Computed values

AgCs4I3 (Cmmm), at a pressure of 8 GPa by HSE06 → volume 38.3 Å³/atom
InB3N4 (Cm) by r2SCAN → shortest distance from N to its first shell of neighbours 1.467 Å, longest distance from N to its first shell of neighbours 1.605 Å
Co8N (Fm-3m), lattice fixed to that of Mn8N by HISS (remark: doubtful: the cell isn't fully relaxed) → density of states within about 0.2 eV of the Fermi level 0.677 states/eV per atom, spin polarisation near the Fermi level -72.88 %, largest spin moment on one atom 2.611 μB
OsMgO4 (P2/c) by r2SCAN → volume 10.8 Å³/atom
SnZr2AsTe2 (P-4m2) by HSE06+D3(BJ) → lowest optical phonon at the zone centre (negative if imaginary) 86.52 cm⁻¹
GaTi4Ge (P-6m2), lattice fixed to that of Ti4GaSn by r2SCAN (remark: without LO-TO splitting) → highest zone-center phonon 280 cm-1
In2LaKBr6 (R3) by r2SCAN+rVV10 (remark: doubtful) → electron effective mass 4.85 m_e
SnGe5N8 (F-43m), +0.8% biaxial strain in the (001) plane by r2SCAN → energy relative to the unstrained cell 1.433 meV/atom, mean in-plane stress, positive in tension 2.711 GPa
CsKNaSb (P-3m1), -4.5% uniaxial strain along [11-20] by HSE06 → lattice constant a 5.686 Å, lattice constant c 12.20 Å, density 3.173 g/cm³, mean distance to the nearest neighbour 3.452 Å, shortest distance from Cs to its first shell of neighbours 3.831 Å, longest distance from Cs to its first shell of neighbours 4.575 Å
YCu4Ga (Cmmm) by r2SCAN → formation energy -0.33 eV/atom
TiMoGe2Si2 (Amm2), +2% uniaxial strain along [001] by r2SCAN → volume 14.7 Å³/atom
K3BAs2 (C2/c) by r2SCAN → mean electronic relative permittivity 4.301, long-wavelength refractive index (mean over directions) 2.074
PdRuSi2 (P4/mmm) by rSCAN → density of states within about 0.2 eV of the Fermi level 0.403 states/eV per atom, mean Fermi velocity 5.509 10⁵ m/s
NaMnCl3 (sodium manganese trichloride) (R-3) by MACE-MPA-0 (machine-learned potential) → volume 24.0 Å³/atom [experiment: volume 23.36 Å³/atom (diffraction)]
PdCo2FeN (P4/mmm), applied [110]–[001] shear of +2.25% by r2SCAN → density of states within about 0.2 eV of the Fermi level 0.570 states/eV per atom, spin polarisation near the Fermi level -75.01 %, largest spin moment on one atom 2.938 μB, energy relative to the unstrained cell 1.408 meV/atom, shear stress 1.810 GPa
ordered Ta0.5Nb0.5Mo3 (P4/mmm) by HISS (remark: without LO-TO splitting) → highest zone-center phonon 282 cm-1